Calculations on Zn38PtGeTe40 (space group Pm) with hybrid DFT (HSE06) yield a calculated band gap of 0.56 eV.
Calculations on ZnH₄As₂O₈ (space group I4̄2d, #122) with GW (G0W0@r2SCAN) yield a calculated band gap of 7.22 eV.
Calculations on BaGaThN₃ (space group C2/c, #15) with hybrid DFT (HSE06) yield a calculated band gap of 3.15 eV.
Calculations on Pt₂Ti₁₃N₁₂ (space group P3̄m1, #164) with DFT (r2SCAN) yield a calculated band gap of 0.00 eV.
With hybrid DFT (HSE06), we obtain for CaAl₂ThO₆ (space group R32, #155) a calculated band gap of 6.53 eV.
Calculations on GaAlO₃ (space group P2/c, #13) with hybrid DFT (HSE06) yield a calculated band gap of 6.05 eV. Measurements on GaAlO3 (alloy, R-3c) find a band gap of 6.45 eV (film, XPS energy-loss onset).
Calculations on CuAlF₆ (space group R3̄, #148) with r2SCAN+rVV10 yield a calculated band gap of 2.01 eV.
With DD-RSH-CAM with spin-orbit coupling, we obtain for Cu₄Ga₃AlTe₈ (space group P4̄, #81) a calculated band gap of 1.55 eV. Measurements on CuAl0.25Ga0.75Te2 (alloy, I-42d) find a band gap of 1.34 eV (nanostructure).
With DFT (r2SCAN), we obtain for BiCuCl₄ (space group P2₁/c, #14) a calculated band gap of 2.02 eV.
With DD-RSH-CAM with spin-orbit coupling, we obtain for TlCd3TiTa3O14 (space group R-3m) a calculated band gap of 3.42 eV.
With DFT (r2SCAN), we obtain for MoO₃ (space group C2, #5) a calculated band gap of 2.18 eV. In the lab, MoO3 (orthorhombic, Pnma) shows a band gap of 3.03 eV (powder, UV-vis diffuse reflectance).
Calculations on BiNbO4 (space group P2/c) with DFT (r2SCAN) yield a calculated band gap of 2.55 eV. Measurements on BiNbO4 (phase not stated) find a band gap of 2.6 eV.
With hybrid DFT (HSE06), we obtain for AgSbSiO5 (space group Pnna) a calculated band gap of 3.61 eV.
With G0W0 with spin-orbit coupling, we obtain for InBO₃ (space group C2, #5) a calculated band gap of 5.36 eV. In the lab, InBO3 (calcite type, R-3c) shows a band gap of 5.3 eV (powder).
With hybrid DFT (HSE06), we obtain for NaGdAg8Cd2Sn4Se8S8 (space group C2) a calculated band gap of 1.24 eV.
With DD-r2SCANH with spin-orbit coupling, we obtain for ZnSiN₂ (space group P4₁2₁2, #92) a calculated band gap of 5.02 eV.
Calculations on Li₂₉MgZnO(CN₂)₁₅(NH₂) (space group P1, #1) with hybrid DFT (HSE06) yield a calculated band gap of 4.97 eV.
Calculations on Cs₂MgGeTe₂S₂ (space group P4̄2₁m, #113) with HSEsol yield a calculated band gap of 2.41 eV.
With r2SCAN+rVV10, we obtain for Ba2(PO4)I (space group Pbca) a calculated band gap of 4.91 eV.
Calculations on RbK3Lu3HfO7N (space group Pmc21) with hybrid DFT (HSE06) yield a calculated band gap of 3.95 eV.
With hybrid DFT (HSE06), we obtain for Bi16Ge2Si10O47(O2) (space group P1) a calculated band gap of 4.98 eV.
With DD-r2SCANH with spin-orbit coupling, we obtain for Lu₂O₂Te (space group Amm2, #38) a calculated band gap of 2.18 eV.
With hybrid DFT (HSE06), we obtain for Cu3PSe4 (space group Pmn21) a calculated band gap of 1.29 eV. When Cu3PSe4 (Pmn21) is measured, the optical gap is 1.4 eV (at room temperature, by diffuse reflectance, on a powder).
Calculations on LuO(OH) (space group Pmn2₁, #31) with hybrid DFT (HSE06) yield a calculated band gap of 6.30 eV.